Compound, Space group, System, Method, Result, measured
monoclinic Ge4S2SeTe, Cc, "I dopant on a Te site (I_{Te}), 1/4 substitution", r2SCAN+rVV10, a 7.575 Å; length of lattice vector b 21.91 Å; unit-cell edge length c 5.875 Å; average distance from the dopant site to its 3 nearest neighbors 2.999 Å; relative variation of the volume per atom -0.691 %, -
Sr2HfPtO6, C2/m, -, HSE06, a 9.805 Å; length of lattice vector b 5.655 Å; unit-cell edge length c 5.708 Å, -
rock salt YN, Fm-3m, -, HSE06, a 4.878 Å; ρ 5.890 g/cm^3; average nearest-neighbor distance ⟨d_NN⟩ 2.439 Å; Y–neighbour distance averaged over the 6 closest atoms 2.439 Å, "a = 4.877 Å (diffraction), density = 5.887 g/cm³ (X-ray)"
Hf2S3Se, -, two-dimensional structure, r2SCAN, a 3.681 Å; length of lattice vector b 12.74 Å; height difference Δz between the highest and lowest atoms 3.094 Å, -